Relaxed structures from a DFT study of interstitial Pt in Y2O3 (Ia-3)

They can include metastable forms and reference structures, such as a clean host or a free molecule. Learned potentials proposed many of the starting structures, and made any amorphous part.

A periodic cell (O48PtY32, charge -2), relaxed in r2SCAN with forces of up to 0.13 eV/Å left:
81
Lattice="0 0 -10.6087 0 10.6087 0 10.6087 0 0" pbc="T T T"
Y 5.186 0 -10.587
Y 7.917 2.385 -10.603
O 3.751 1.398 -9.581
O 9.053 9.256 -9.573
O 6.793 3.963 -9.534
O 1.5 6.723 -9.417
O 9.507 1.528 -9.253
O 1.041 3.859 -9.312
O 9.226 6.375 -9.181
O 6.355 6.821 -9.236
O 4.233 9.114 -9.249
O 1.311 9.583 -9.157
O 6.63 1.063 -9.117
O 3.913 4.262 -9.145
Y 5.272 2.682 -8.316
Y 10.574 7.954 -8.331
Y 8.26 0.022 -7.981
Y 2.305 5.312 -7.988
Y 7.616 5.358 -7.982
Y 2.967 10.588 -8.04
Y 10.587 2.699 -7.708
Y 5.306 7.988 -7.645
O 1.396 1.11 -6.925
O 9.189 4.249 -6.869
O 3.953 6.356 -6.847
O 6.669 9.597 -6.793
O 4.243 1.502 -6.727
O 6.319 3.85 -6.703
O 1 6.819 -6.721
O 9.536 9.129 -6.697
O 9.129 1.394 -6.41
O 1.455 3.933 -6.432
O 3.794 9.242 -6.415
O 6.829 6.74 -6.332
Y 0.113 0.006 -5.488
Y 2.651 2.38 -5.36
Y 10.57 5.298 -5.394
Y 2.655 7.578 -5.372
Y 5.237 0.019 -5.347
Y 7.926 2.979 -5.344
Y 5.293 5.348 -5.305
Y 7.986 8.356 -5.25
O 6.654 1.465 -4.309
O 3.795 3.973 -4.332
O 9.145 6.687 -4.295
O 1.608 9.207 -4.333
O 1.449 6.184 -4.079
O 1.077 1.551 -4.042
O 9.511 3.804 -3.998
O 4.253 6.838 -3.929
O 6.309 9.172 -3.937
O 3.893 1.09 -3.845
O 6.651 4.291 -3.846
Pt 9.603 10.054 -3.175
Y 5.194 2.761 -3.042
Y 0.231 7.671 -2.901
Y 2.246 0.025 -2.707
Y 8.276 5.315 -2.689
Y 7.238 0.143 -2.584
Y 2.89 5.428 -2.553
Y 10.525 2.607 -2.386
Y 5.284 7.961 -2.3
O 1.351 4.057 -1.611
O 3.874 9.597 -1.551
O 6.676 6.342 -1.53
O 9.056 1.131 -1.426
O 4.205 3.886 -1.392
O 1.487 6.693 -1.446
O 9.406 6.804 -1.43
O 0.977 9.269 -1.426
O 6.175 1.634 -1.319
O 1.417 1.372 -1.067
O 9.099 3.959 -1.101
O 4.017 6.752 -0.958
O 6.671 9.264 -0.993
Y 0.14 5.444 -0.196
Y 2.513 8.198 -0.154
Y 2.597 2.988 -0.06
Y 10.534 0.013 -0.046
Y 5.319 5.317 -0.011
Y 7.933 7.64 -0.048
